TaSiGe (P3112); PET-OMat-S (machine-learned potential); volume 16 Å³ per atom
monoclinic Zr2NiSi2 (C2/m); PET-OMat-S (machine-learned potential); volume 16 Å³ per atom
monoclinic Rb2TeO2F4 (C2/m); PBEsol; volume 17 Å³ per atom
orthorhombic Cu2O3 (Fdd2); CHGNet 0.3.0 (machine-learned potential); volume 10 Å³ per atom
hexagonal TaIrCo (P63/mmc); PET-OMat-S (machine-learned potential); volume 14 Å³ per atom
MnSn (P6/mmm); MACE-MPA-0 (machine-learned potential); volume 19 Å³ per atom
monoclinic ordered Al2Se0.5S2.5 (Cm); rVV10; volume 21 Å³ per atom
monoclinic FrAgF5 (C2/m); PBEsol; volume 19 Å³ per atom
Sc5AsTe5 (C2/m); r2SCAN; volume 26 Å³ per atom
orthorhombic YFeO3 (Pnma); r2SCAN (remark: doubtful); volume 11 Å³ per atom; vs experiment: volume = 11.19 Å³/atom (diffraction)
orthorhombic Au7Zn2Ga2 (Imm2); r2SCAN; volume 17 Å³ per atom
Fe5Co6Ge (Immm); PET-OMat-S (machine-learned potential); volume 12 Å³ per atom
monoclinic MgZn3Si4N8 (C2); r2SCAN; volume 10 Å³ per atom
orthorhombic SnSi2Ge3 (C2221); r2SCAN; volume 23 Å³ per atom
triclinic ordered Tl2S0.5Se0.5 (P-1); PBEsol; volume 30 Å³ per atom
monoclinic TeS2 (C2); rVV10; volume 27 Å³ per atom
monoclinic Hf4ZrSe8Te2 (Cm); rVV10; volume 27 Å³ per atom
monoclinic Y3Sc3P2As3Sb (Cm); PET-OMat-S (machine-learned potential); volume 23 Å³ per atom
monoclinic BaCaIr2O8 (C2); r2SCAN; volume 16 Å³ per atom
orthorhombic CsZnTlF4 (Fmm2); GAM; volume 20 Å³ per atom
rhombohedral LaAgSeTe (R-3m); r2SCAN; volume 30 Å³ per atom
monoclinic ordered Sc0.75In0.25N (C2/c); r2SCAN; volume 12 Å³ per atom
orthorhombic Hg2Zn3Se4Te (Imm2); r2SCAN; volume 26 Å³ per atom
triclinic ordered Zn0.5Cd0.5As4 (P-1); MACE-MPA-0 (machine-learned potential); volume 24 Å³ per atom
monoclinic CaPbSn2TeS3 (C2/m); r2SCAN; volume 27 Å³ per atom
monoclinic Ba2AuS2Cl (C2/m); r2SCAN (remark: doubtful: the cells may differ in a second way, such as a distortion that only some of them made, so their differences needn't come from the stated change); volume 33 Å³ per atom
Ga3BP2Sb2 (Cm); PET-OMAD-S (machine-learned potential); volume 21 Å³ per atom
tetragonal Fe3Co3Pt (I4mm); PBEsol; volume 12 Å³ per atom
hexagonal La12PdAuIn4 (P-62m); r2SCAN+SOC; volume 32 Å³ per atom
Ca3Pd2Ga3Ge (P-62m); r2SCAN; volume 20 Å³ per atom
monoclinic CdHgZn2TeSe3 (Pm); PET-MAD-S 1.6 (machine-learned potential); volume 27 Å³ per atom
orthorhombic Ti3VO8 (Immm); r2SCAN; volume 10 Å³ per atom